First-principles data

| Crystal | Symmetry | System | Functional | Remark | Result | expt. |
|---|---|---|---|---|---|---|
| NbGeSb | P4/nmm | - | DFT (r2SCAN) | - | resistivity at 300 K 38 μΩ cm | - |
| Co1 Hf15 Ir16 La8 | P-4m2, No. 115 | - | DFT (r2SCAN) | - | volume 22 Å³/atom | - |
| Ir1 Zr1 | Cmcm, No. 63 | - | DFT (r2SCAN) | - | formation energy -1.0 eV/atom | - |
| Ba16 Be1 I48 Mn7 | P-1, No. 2 | - | r²SCAN+U+rVV10 | - | bulk modulus 21 GPa | - |
| Bi1 Ni1 Se1(100) | P213, No. 198 | - | the study of adsorption in HSE06+D4 (starting from r²SCAN's structures) | - | adsorption energy of H by HSE06+D4 0.06 eV; adsorption energy of CO by HSE06+D4 -0.77 eV; adsorption energy of H less that of CO by HSE06+D4 0.83 eV | - |
| Mg1 Ni1 Si2(001) | P21/m, No. 11 | slab: large | the study of adsorption in BEEF-vdW (on RPBE's structures) | - | spread of the adsorption energy of H over BEEF-vdW's ensemble 0.05 eV | - |
| Al1 N2 Zr4(001) | Cmcm, No. 63 | - | DFT (r2SCAN) | - | surface energy 2.0 J/m2 | - |
| InAsO3 | R-3 | (0001) surface | HSE06, as a correction to r²SCAN+rVV10 | - | ionisation energy by HSE06 6.61 eV; electron affinity by HSE06 at the most stable face 2.49 eV | - |
| epsilon-silver vanadium oxide(001) | - | against: InP | band alignment (HSE06, as a correction to r²SCAN) | from the mean of two faces 0.7 eV apart | barrier for electrons from InP by HSE06 -1.12 eV; barrier for holes from InP by HSE06 1.96 eV; limiting barrier from InP by HSE06 -1.12 eV | - |
| α-quartz-type beryllium difluoride | - | - | r²SCAN+rVV10 | - | volume 10 Å³/atom | volume = 11.21 Å³/atom (100 K, diffraction) |
| La3 N2 Sb1 | P-3m1, No. 164 | - | DFT (r2SCAN) | - | bulk modulus 94 GPa | - |
| Ga2GeO5 | Pnnm | - | hybrid DFT (HSE06) | - | computed least direct gap 4.51 eV | - |
| Be1 Cu1 Ga1 Se3 | Cc, No. 9 | - | DFT (r2SCAN) | - | formation energy -0.7 eV/atom | - |
| Ag1 Al1 S4 Sn1 | P4322, No. 95 | - | hybrid DFT (HSE06) | - | computed least direct gap 1.84 eV; computed band gap with spin-orbit coupling 1.81 eV | - |
| copper magnesium tin sulfide | I-42m, No. 121 | - | DD-r²SCANH with spin-orbit coupling | - | excess of the least direct gap over the band gap by DD-r2SCANH 0.00 eV | - |
| C1 Ga3 N3 Si1 | Pm, No. 6 | - | G0W0@r²SCAN, before the exciton | - | computed band gap by G0W0, before the exciton 4.11 eV | - |
| C3 N1 Ti8 | R-3m, No. 166 | - | DFT (r2SCAN) | - | shear modulus 67 GPa; Young's modulus 175 GPa | - |
| Al3 Pd3 Pt1 Si1 | R3, No. 146 | - | RPA on RPBE's orbitals, for r²SCAN's lowest face | - | surface energy by the RPA 1.65 J/m² | - |
| N2 Ta1 Ti1(110) | P4/mmm, No. 123 | - | DFT (r2SCAN) | - | surface energy 1.3 J/m2 | - |
| Ir1 Mg2 Si1(0001) | P63/mmc, No. 194 | - | DFT (LDA) | - | surface energy 1.0 J/m2 | - |
| Cu1 In1 Y1 | P-62m, No. 189 | - | r²SCAN+rVV10 | - | magnetic moment 0.0 μB/atom | - |
| Pd1 Sc2(111) | Fd-3m, No. 227 | - | RPBE | - | adsorption energy of O by RPBE -3.56 eV; adsorption energy of CO by RPBE -2.46 eV; adsorption energy of O less that of CO by RPBE -1.098 eV | - |
| C1 Ti1 V3 | Pnma, No. 62 | Cl interstitial | DFT (r2SCAN) | - | binding energy of one added Cl atom 0.10 eV; volume that one added Cl atom takes up 15.1 Å³; change of the cell's net moment with one Cl atom added 0.00 μB | - |
| pyrite-type platinum diphosphide(100) | Pa-3, No. 205 | - | r²SCAN+rVV10 | - | ionization potential 5.6 eV | - |
| iron(II) orthogermanate | Fd-3m, No. 227 | - | a search for hops corrected in HSE06 (with a learned potential, which alone relaxed some or all structures) | - | migration barrier for interstitial H along the easiest path, by HSE06 0.159 eV | - |
| Ge1 In7 Ir1 O8 | F-43m, No. 216 | - | DFT (r2SCAN) | - | shear modulus 52 GPa; Young's modulus 139 GPa | - |
| tetrasulphur dinitride | P42nm, No. 102 | - | hybrid DFT (HSE06) | - | computed least direct gap 2.29 eV | - |
| Ge1 Y1 Zn1 | P63/mmc, No. 194 | - | DFT (r2SCAN) | - | formation energy -0.8 eV/atom | - |
| ScSbTe3 | R3m | gap: HSE06, wavelength: 589, thickness: 500 | r²SCAN with independent particles and HSE06's gap, where absorption reaches 1 per μm | by direct transitions alone, 0.08 eV above the indirect gap | photon energy at which absorption reaches 1 per μm 1.02 eV | - |
| Ag3 As1 Se4 | Pmn21, No. 31 | gap: HSE06, wavelength: 589, thickness: 500 | r²SCAN with independent particles and HSE06's gap | - | spread of the onset of absorption between polarisations 0.41 eV; absorption coefficient at 589 nm 21.49 per μm; limiting solar efficiency of a film 500 nm thick 26.7 %; electronic permittivity by independent particles 9.53 | - |
| ZnFeB4C16N16 | P-3m1 | - | r²SCAN+rVV10 | - | shear modulus 9 GPa; Young's modulus 24 GPa | - |
| Cu6 In6 Sm1(100) | Immm, No. 71 | - | DFT (r2SCAN) | - | surface energy 1.0 J/m2 | - |